DFT results

Fe₃Sn(110) (Fm3̄m, #225), 8.4 Å film / PBEsol / avg. NN distance rNN: 2.491 angstrom / geometric slab thickness excluding atomic radii: 7.239 angstrom / min. internuclear distance: 2.399 angstrom
LiTiO2 (I41/amd) / MACE-MPA-0 (machine-learned potential) / E_form: -2.75 eV/atom
cubic inverse perovskite Ca₃GeO / LDA / calculated bandgap energy: 0.00 eV [experiment: Ca3GeO (Imma): band gap 0.8 eV (powder, diffuse reflectance)]
B1 YN / LDA / GH: 135.6 GPa / VRH Young's modulus: 326.6 GPa / single-crystal elastic constant C11: 381.2 GPa / single-crystal elastic constant C12: 85.94 GPa / single-crystal elastic constant C44: 128.1 GPa / Poisson's ratio (Voigt–Reuss–Hill average): 0.205
TaWS₂Se₂ (P3m1, #156), Sb substitutional on S (Sb_S) (next to 3 Ta), 1 in 8 / PET-OMat-S (machine-learned potential) (remark: doubtful: it includes the strain energy of another functional's geometry) / substitution energy E_sub: 2.67 eV
GeSi5N8 (I-4), C substituting for N (next to 1 Ge and 2 Si), 1 in 16 / PBE0@PBE (remark: doubtful) / calculated maximum gap around the Fermi energy: 2.985 eV
3C-GaP(110), 15.4 Å film / HSE06@PBE / electron affinity: 3.99 eV [experiment: electron affinity 3.74 eV ((110) face, photoemission ionisation energy less the band gap)]
InAl₂BP₄(112̄0) (P3m1, #156), 7.5 Å film / r²SCAN / VBM depth below vacuum: 5.45 eV
chalcopyrite CdGeAs₂ (I4̄2d, #122) / PBEsol / GH: 28.99 GPa / VRH Young's modulus: 75.23 GPa / single-crystal elastic constant C11: 90.23 GPa / single-crystal elastic constant C12: 48.64 GPa / single-crystal elastic constant C13: 49.47 GPa / single-crystal elastic constant C33: 81.86 GPa [experiment: shear modulus 28 GPa, Young's modulus 74 GPa, C11 98 GPa (single crystal), C12 59.6 GPa (tetragonal, single crystal, 298 K), C13 59.6 GPa (single crystal), C33 86.6 GPa (single crystal)]
Au₂In₃Sb (R3m, #160), neutral antisite Sb on the Au sublattice (Sb_Au) (next to 5 In and 3 Sb), under +2% of biaxial strain in the (0001) plane (on the ordered crystal's own axes), 24-atom cell, from the pure elements / PET-MAD-S 1.6 (machine-learned potential) / defect formation enthalpy ΔHf: 1.33 eV
InGaN₂(010) (R3̄m, #166), 4.8 Å film / r²SCAN / work function Φ: 4.83 eV
PtNiGe₂ (Pmc2₁, #26) / LDA / average DOS within approximately ±0.2 eV of the Fermi level: 0.269 states/eV per atom
Cr₃Si (Pm3̄n, #223) / PBEsol / E_form: -0.40 eV/atom [experiment: formation enthalpy -141.5 kJ/mol (298 K)]
InGa3Sb4 (R3m), Se substituting for Sb (site 2 of 4), 1 in 16 / PBE / lattice constant a: 4.482 angstrom / lattice constant c: 43.62 angstrom / mean distance between the dopant and its 4 nearest neighbours: 2.697 angstrom / volume change per atom: -0.050 %
PdPtF6 (R-3), (11-20) surface, 7.9 Å film / PBEsol (remark: doubtful: the gap is so narrow that the bands may be crossed or inverted) / calculated minimum direct band gap: 0.108 eV
LuScAlN₃(010) (Imm2, #44), 9.0 Å film / PET-OMAD-S (machine-learned potential) / specific surface energy: 0.95 J/m2
BaSr₂Ti₃O₉ (P3̄m1, #164) / r²SCAN / mean atomic volume: 12.2 Å³ per atom
LaEuVPO₈ (I4̄m2, #119) / MS2 / magnetic moment per atom: 0.50 Bohr magnetons per atom
CdZnS2 (P3m1), (11-20) surface, 7.9 Å film / PBEsol / electron affinity: 4.05 eV
YScInN₃(010) (Imm2, #44), 9.5 Å film / HSEsol / electron affinity: 2.21 eV
Ga₂NAs (P3m1, #156), neutral As vacancy defect (Vac_As), 36-atom cell / LDA / average DOS within approximately ±0.4 eV of the Fermi level: 0.149 states/eV per atom
SnGeSi (P3m1), neutral O interstitial, 24-atom cell / r²SCAN+D3(BJ) (remark: doubtful) / average DOS within approximately ±0.4 eV of the Fermi level: 0.038 states/eV per atom
TiAl (C2/m, #12) / r²SCAN / average DOS within approximately ±0.4 eV of the Fermi level: 0.606 states/eV per atom
Ga2CS (R3m), neutral Ga vacancy (4-fold site), 28-atom cell / rSCAN (remark: doubtful: the moment doesn't fit the electron count, so bands are partly filled on this k-mesh) / total magnetic moment per cell: 1.222 μ_B / maximum spin magnetic moment on a single atom: 0.470 μ_B